Computed values

Formula, Space group, Case, Theory, Remark, Result, measured
monoclinic Co₅Fe₂Ni₅, "C2/m, No. 12", -, DFT (r2SCAN), doubtful: it includes the strain energy of another functional's geometry, E_form -0.04 eV per atom, -
trigonal O₉ScSr₃Ti₂, "P-3m1, No. 164", "neutral Sr vacancy defect (site 2 of 2), calculated in a cell of 30 atoms", EV93, -, "near-Fermi-level density of states (DOS, window half-width ≈ 0.4 eV) 0.634 states/eV per atom", -
monoclinic MgSe₅Sn₄, "C2/m, No. 12", -, hybrid DFT (HSE06), -, mean interatomic distance between tin and its 6 nearest neighbouring atoms 3.013 Å, -
(110) orthorhombic GeSi₃Ti₂ surface, "Pmm2, No. 25", 9.0 Å thick, optPBE-vdW, doubtful, "near-Fermi-level density of states (DOS, window half-width ≈ 0.2 eV) 0.659 states/eV per atom", -
orthorhombic H₃O₂Rb, "Cmc2₁, No. 36", "Cs replacing Rb, substituted fraction x = 1/6", SOGGA, doubtful: it includes the strain energy of another functional's geometry, substitution energy E_sub 0.04 eV, -
Ti2TaMo2, R-3m, "(0001) surface, 4.6 Å film", LDA (VWN), -, "near-Fermi-level density of states (DOS, window half-width ≈ 0.2 eV) 1.018 states/eV per atom", -
zinc-blende InN, -, -, hybrid DFT (HSE06), -, calculated widest band gap in the vicinity of the Fermi level 0.503 eV; calculated energy separation between the highest filled and lowest empty states 0.503 eV, "band gap = 0.61 eV (zincblende, direct)"
(11-20) trigonal AsIn₄P₂Sb surface, "P3m1, No. 156", 4.3 Å thick, hybrid DFT (HSE06), -, calculated energy gap 2.42 eV, -
(11-20) rhombohedral GdKS₂ surface, "R-3m, No. 166", 8.1 Å thick, hybrid DFT (HSE06), -, ionization potential 5.14 eV, -
cubic LaO₆OsRa₂, "Fm-3m, No. 225", "neutral O vacancy defect, vs. pure elements, 30 atoms/cell", hybrid DFT (HSE06), not the ground state; doubtful: it includes the strain energy of another functional's geometry, defect formation energy 5.16 eV, -
orthorhombic Ga₂SeTe, "Pnma, No. 62", -, rVV10, without LO-TO splitting, highest optical phonon frequency at Γ 275 cm⁻¹, -
(010) monoclinic AuBaSbTe₃ surface, "P2₁/m, No. 11", 4.4 Å thick, hybrid DFT (HSE06), -, specific surface energy 0.23 J m-2, -
triclinic Ga₅In₃S₄Se₄, "P1, No. 1", "P replacing S (site 2 of 4), substituted fraction x = 1/8", rVV10, -, unit-cell parameter a 3.872 Å; b lattice parameter 6.738 Å; unit-cell parameter c 16.22 Å; average distance from the dopant site to its 3 nearest neighbors 2.433 Å; change in average atomic volume -0.691 %, -
orthorhombic GeLi₂S₃, "Imm2, No. 44", -, DFT (PBEsol), -, unit-cell parameter a 3.684 Å; b lattice parameter 11.50 Å; unit-cell parameter c 5.681 Å; ρ_calc 2.521 g/cc; avg. NN distance r_NN 2.266 Å; mean interatomic distance between germanium and its 4 nearest neighbouring atoms 2.256 Å, -
monoclinic Se₆Sn₅, "C2/m, No. 12", -, HISS, -, "near-Fermi-level density of states (DOS, window half-width ≈ 0.4 eV) 0.317 states/eV per atom", -
(110) tetragonal MgScY₂ surface, "P4/mmm, No. 123", 9.9 Å thick, DFT (PBEsol), -, "near-Fermi-level density of states (DOS, window half-width ≈ 0.2 eV) 1.768 states/eV per atom", -
tetragonal SSn, "P4/nmm, No. 129", -, DFT (r2SCAN), doubtful: it relaxed to a cell whose proportions differ from the given one's by over 8%, E_form -0.45 eV per atom, SSn (Pnma): formation enthalpy = -100 kJ/mol
(11-20) rhombohedral BiNaRbTl surface, "R3m, No. 160", 7.9 Å thick, DFT (r2SCAN), -, ionization potential 3.10 eV, -
Ba5Ag2Sn, Fmmm, "Pd substituting for Ag, 1 in 8", DFT (r2SCAN), -, "near-Fermi-level density of states (DOS, window half-width ≈ 0.4 eV) 0.853 states/eV per atom", -
(010) monoclinic Ti₂W surface, "P2₁/m, No. 11", 11.2 Å thick, N12, doubtful: it includes the strain energy of another functional's geometry, specific surface energy 2.35 J m-2, -
Ca₂InIr₂, -, "(100)-cut slab, slab thickness of about 10 Å, indexed in the ordered cell, Ca atoms nearest the surface replaced with Sr", WC, -, "near-Fermi-level density of states (DOS, window half-width ≈ 0.2 eV) 0.538 states/eV per atom", -
wolframite-type NbO₄Sc, "P2/c, No. 13", "Y replacing Sc, substituted fraction x = 1/4", DFT (r2SCAN), -, substitution energy E_sub -0.17 eV, -
monoclinic CdO₃SnZn, "P2₁/m, No. 11", -, DFT (PBEsol), -, θ_D from the mean sound velocity 279.3 K, -
tetragonal BeCuGaS₄Zn, "I-4, No. 82", -, HSE12s, -, electron effective mass m* 0.25 m₀, -
tetragonal BiCaPd₆, "P4/mmm, No. 123", "Zr replacing Ca, substituted fraction x = 1/4", DFT (PBEsol), -, "near-Fermi-level density of states (DOS, window half-width ≈ 0.4 eV) 0.468 states/eV per atom", -
K2IrCl2Br4, C2/m, "(001) surface, 11.7 Å film", DFT (r2SCAN), -, work function φ 6.02 eV, -
CsTlF2, C2/m, "(001) surface, 16.2 Å film", DFT (PBEsol), -, specific surface energy 0.18 J m-2, -
rhombohedral GeSi, "R3m, No. 160", "neutral Si-on-Ge antisite (site 4 of 8), calculated in a cell of 48 atoms", DFT (r2SCAN), -, calculated widest band gap in the vicinity of the Fermi level 0.638 eV; calculated energy separation between the highest filled and lowest empty states 0.638 eV, "Si0.5Ge0.5 (alloy, amorphous): optical gap = 1.43 eV (film, hydrogenated a-Si,Ge:H, about 50 at.% Ge, magnetron sputtered, Tauc plot)"
(10-10) rhombohedral BrEu₂P surface, "R-3m, No. 166", 7.3 Å thick, hybrid DFT (HSE06), -, calculated energy gap 0.00 eV, -
(110) tetragonal Co₂CuTi₃ surface, "P4/mmm, No. 123", 8.3 Å thick, DFT (PBEsol), -, "near-Fermi-level density of states (DOS, window half-width ≈ 0.2 eV) 1.053 states/eV per atom; spin polarisation of the electronic states near the Fermi level 12.62 %; largest local magnetic moment (spin contribution) 0.328 μB", -
monoclinic Ni₃RuSi₄Ti₄, "Pm, No. 6", "neutral Si-on-Ti antisite (site 2 of 4), vs. pure elements, 24 atoms/cell", hybrid DFT (HSE06), doubtful: it includes the strain energy of another functional's geometry, defect formation energy 2.46 eV, -
rhombohedral Br₂CsTl, "R-3m, No. 166", "Te replacing Br, substituted fraction x = 1/14", hybrid DFT (HSE06), doubtful: it includes the strain energy of another functional's geometry, substitution energy E_sub 2.79 eV, -